PET-OMat-S (machine-learned potential) run on MnNiGeSn [F-43m, No. 216] finished: E_form = 0.25 eV/atom
DFT-PBE run on HfZr2MoSi4 [Pmmm, No. 47] (remark: doubtful: it includes the strain energy of another functional's geometry) finished: E_form = -0.38 eV/atom
MACE-MPA-0 (machine-learned potential) run on Sc2Hf3C4B [R3m, No. 160] finished: E_form = -0.64 eV/atom
WC run on ScAg2Mg [Fm-3m, No. 225] finished: E_form = -0.32 eV/atom
DFT-PBEsol run on Mg2Hg2STe3 [Pmm2] finished: E_form = -0.53 eV/atom
DFT-PBEsol run on magnesium niobate (MgNb2O6) [P21212, No. 18] finished: E_form = -2.82 eV/atom [expt.: MgNb2O6 (Pbcn): formation enthalpy -2576 kJ/mol (powder, DSC heat of reaction of MgO with Nb2O5)]
DFT-PBEsol run on ordered In0.75Ga0.25P0.5As0.5 [Pm, No. 6] finished: E_form = -0.20 eV/atom
SevenNet-l3i5 (machine-learned potential) run on NbMo3 [Cmmm, No. 65] finished: E_form = -0.07 eV/atom
MACE-MPA-0 (machine-learned potential) run on Mo4InSe8 [F-43m, No. 216] finished: E_form = -0.56 eV/atom
TPSS run on ordered Sr0.5Ca0.5FeO3 [P4/mmm, No. 123] (remark: doubtful: it includes the strain energy of another functional's geometry) finished: E_form = -2.03 eV/atom
r2SCAN+rVV10 run on Ti3SSe5 [P3m1, No. 156] (remark: doubtful: it includes the strain energy of another functional's geometry) finished: E_form = -1.35 eV/atom
DFT-PBE run on Ti2CrCo3 [P63/mmc, No. 194] finished: E_form = -0.29 eV/atom
DFT-PBE run on Pb2SbI [P3m1, No. 156] finished: E_form = -0.28 eV/atom
PET-OMAD-S (machine-learned potential) run on Pt3Zn3Ge2 [R3m, No. 160] finished: E_form = -0.24 eV/atom
DFT-PBE run on Ba2TiTaO6 [P4/mmm, No. 123] finished: E_form = -3.17 eV/atom
DFT-PBEsol run on PbAl2ZrO6 [P4/mmm, No. 123] finished: E_form = -2.58 eV/atom